Calculated properties

HSE predicts that cubic lanthanum titanium trioxide (#221) (at 8 GPa) has a D(E) averaged from about 0.2 eV below to about 0.2 eV above E$_{F}$ of 0.229 states/eV per atom.

WC gives rhombohedral In1 S1 Sc2 (#166) (-1.5% uniaxial strain along [1-100]) a D(E) averaged from about 0.2 eV below to about 0.2 eV above E$_{F}$ of 0.520 states/eV per atom and a Fermi velocity averaged over the Fermi surface of 3.882 10⁵ m/s.

GGA-PBEsol gives tetragonal Hf1 N2 Nb3 (#99) a D(E) averaged from about 0.2 eV below to about 0.2 eV above E$_{F}$ of 0.645 states/eV per atom, a polycrystalline shear modulus in the Voigt-Reuss-Hill approximation of 108.1 GPa, an E$_{Hill}$ of 278.6 GPa, a single-crystal elastic constant C11 of 353.6 GPa, a single-crystal elastic constant C12 of 150.3 GPa and a single-crystal elastic constant C13 of 143.7 GPa.

HSE predicts that rhombohedral As1 P1 Zn1 (#160) has a D(E) averaged from about 0.2 eV below to about 0.2 eV above E$_{F}$ of 0.264 states/eV per atom and a Fermi velocity averaged over the Fermi surface of 11.27 10⁵ m/s.

GGA-PBEsol gives tetragonal Fe4 Ga1 Ti3 (#123) (remark: doubtful: two programs disagree under PBEsol) a D(E) averaged from about 0.2 eV below to about 0.2 eV above E$_{F}$ of 0.554 states/eV per atom.

DFT-LDA predicts that orthorhombic Ca1 Co1 Mg2 (#63) (on the lattice of CaMg2Ir) has a D(E) averaged from about 0.2 eV below to about 0.2 eV above E$_{F}$ of 0.716 states/eV per atom.

r2SCAN+D3(BJ) predicts that monoclinic Ba5 Hg1 (#12) has a D(E) averaged from about 0.2 eV below to about 0.2 eV above E$_{F}$ of 1.156 states/eV per atom.

DFT-LDA predicts that cubic Cu1 Hf1 In1 Pd1 (#216) has a D(E) averaged from about 0.2 eV below to about 0.2 eV above E$_{F}$ of 0.359 states/eV per atom and a Fermi velocity averaged over the Fermi surface of 5.358 10⁵ m/s.

AM05 gives HgAl4P4Te (R3m) a D(E) averaged from about 0.2 eV below to about 0.2 eV above E$_{F}$ of 0.066 states/eV per atom.

HSE predicts that orthorhombic Ce4 Ge1 In2 Pt3 (#38) (remark: doubtful: the average over energy may be far from the value at the Fermi level itself, and can even change the other way) has a D(E) averaged from about 0.2 eV below to about 0.2 eV above E$_{F}$ of 0.616 states/eV per atom.

DFT-LDA predicts that Sn3S2SeTe3 (R3) has a D(E) averaged from about 0.2 eV below to about 0.2 eV above E$_{F}$ of 0.319 states/eV per atom.

r²SCAN gives monoclinic Nb7 Ta3 (#12) (+1% biaxial strain in the (010) plane) a D(E) averaged from about 0.2 eV below to about 0.2 eV above E$_{F}$ of 1.374 states/eV per atom, an energy relative to the unstrained structure of 2.282 meV/atom and an average of the two in-plane principal stresses (tension taken as positive) of 1.855 GPa.

PBEsol+SOC predicts that tetragonal Al1 Pt1 (#123) has a D(E) averaged from about 0.2 eV below to about 0.2 eV above E$_{F}$ of 0.344 states/eV per atom.

revTPSS gives monoclinic Ge3 Pt4 Si1 (#6) (+2% biaxial strain in the (100) plane) a D(E) averaged from about 0.2 eV below to about 0.2 eV above E$_{F}$ of 0.292 states/eV per atom.

r2SCAN-L predicts that tetragonal Co2 Sb2 Y1 (#139) has a D(E) averaged from about 0.2 eV below to about 0.2 eV above E$_{F}$ of 0.400 states/eV per atom, a spin polarisation near the Fermi level of 0.61 % and a maximum atom-resolved spin moment of 0.807 μ_B.

SOGGA11 gives tetragonal Ag2 Mn1 O2 Se2 Sr2 (#139) a D(E) averaged from about 0.2 eV below to about 0.2 eV above E$_{F}$ of 0.180 states/eV per atom, a spin polarisation near the Fermi level of -35.26 % and a maximum atom-resolved spin moment of 4.123 μ_B.

optB88-vdW predicts that rhombohedral Cu1 Pd1 Sn6 (#148) has a D(E) averaged from about 0.2 eV below to about 0.2 eV above E$_{F}$ of 0.419 states/eV per atom.

HSEsol predicts that trigonal Hf3 S2 Se2 Te2 (#156) has a D(E) averaged from about 0.2 eV below to about 0.2 eV above E$_{F}$ of 0.097 states/eV per atom.

r²SCAN predicts that monoclinic Au3 Mo1 Ni1 (#15) (on the lattice of MoPt3Ni) has a D(E) averaged from about 0.2 eV below to about 0.2 eV above E$_{F}$ of 0.858 states/eV per atom.

HSE predicts that tetragonal Mo3 Ru5 (#123) (on the lattice of W5Mo3) has a D(E) averaged from about 0.2 eV below to about 0.2 eV above E$_{F}$ of 0.503 states/eV per atom.

rSCAN predicts that trigonal Ag1 Au1 Ni1 Sn1 (#156) (at 2.5 GPa) has a D(E) averaged from about 0.2 eV below to about 0.2 eV above E$_{F}$ of 0.349 states/eV per atom and a Fermi velocity averaged over the Fermi surface of 6.442 10⁵ m/s.

r²SCAN gives orthorhombic La1 Pd4 Zn1 (#65) a D(E) averaged from about 0.2 eV below to about 0.2 eV above E$_{F}$ of 0.329 states/eV per atom.

LAK gives L12 Mn3Ge (Pm-3m) a D(E) averaged from about 0.2 eV below to about 0.2 eV above E$_{F}$ of 0.783 states/eV per atom, a Fermi velocity averaged over the Fermi surface of 3.168 10⁵ m/s, a spin polarisation near the Fermi level of -23.21 % and a maximum atom-resolved spin moment of 3.326 μ_B. In the lab, it shows an ordered moment of 0.87 μB (powder, for Mn, saturation magnetisation per Mn).

GGA-PBEsol gives orthorhombic Hf4 Ir1 Zn3 (#47) a D(E) averaged from about 0.2 eV below to about 0.2 eV above E$_{F}$ of 0.516 states/eV per atom, a polycrystalline shear modulus in the Voigt-Reuss-Hill approximation of 40.20 GPa, an E$_{Hill}$ of 110.3 GPa, a Poisson's ratio (Hill) of 0.372, a speed of sound (longitudinal, polycrystalline) of 3.852 km/s and a polycrystalline transverse sound velocity of 1.740 km/s.